DFT results

When WMoTe4 (P-6m2) is calculated with LDA (VWN), the calculated band gap is 0.73 eV.
When TaVO5 (P21/m) (-2% uniaxial strain along [100]) is calculated with HSEsol, the calculated band gap is 2.87 eV.
We ran DFT (PBEsol) on ZrNiGe₂ (No. 31) (under biaxial strain of -2% in the (010) plane) and found that its calculated band gap is 0.00 eV.
When CsCdI₂Br (No. 47) is calculated with DFT (PBEsol), the calculated band gap is 1.33 eV.
When LaBiAl₂O₆ (No. 164) (using the LaYAl₂O₆ cell parameters) is calculated with DFT (PBE), the calculated band gap is 2.28 eV.
We ran r2SCAN meta-GGA on WRu₃ (No. 221) and found that its calculated band gap is 0.00 eV.
We ran DFT (PBE) on Ta₂W₂Mo (No. 42) (uniaxial strain ε = -2.4% along [001]) and found that its calculated band gap is 0.00 eV.
When SrScGeH (No. 187) is calculated with DFT (PBE), the calculated band gap is 0.00 eV.
We ran HSE06@PBE on K₄CdP₂ (No. 166) (+1.6% strain along [112̄0], no Poisson relaxation) and found that its calculated band gap is 1.42 eV.
We ran PBE+rVV10L on ordered SnS₁.₅Se₀.₅ (No. 156) and found that its calculated band gap is 0.59 eV.
When ZrGeO₄ (No. 65) is calculated with LDA (VWN), the calculated band gap is 1.16 eV.
When LiAlO₂ (No. 92) is calculated with r2SCAN meta-GGA, the calculated band gap is 5.46 eV.
We ran HSE06@PBE on an atomically thin sheet of GeBi₂Te₄ and found that its calculated band gap is 0.72 eV.
When La2NiO4 (Fmmm) is calculated with DFT (PBEsol) (remark: doubtful: two programs disagree under PBEsol), the calculated band gap is 0.09 eV. In the lab, La2NiO4 (Cmce) shows a band gap of 4.0 eV (charge-transfer gap from optical and X-ray absorption spectra).
When SnGe₂O₆ (No. 5) (P1 ordering, 33% unlike pairs) is calculated with HSE06 hybrid DFT, the calculated band gap is 4.33 eV.
We ran DFT (PBE) on BaZrSe3 (P63/mmc) (on the lattice of BaZrS3) and found that its calculated band gap is 0.00 eV.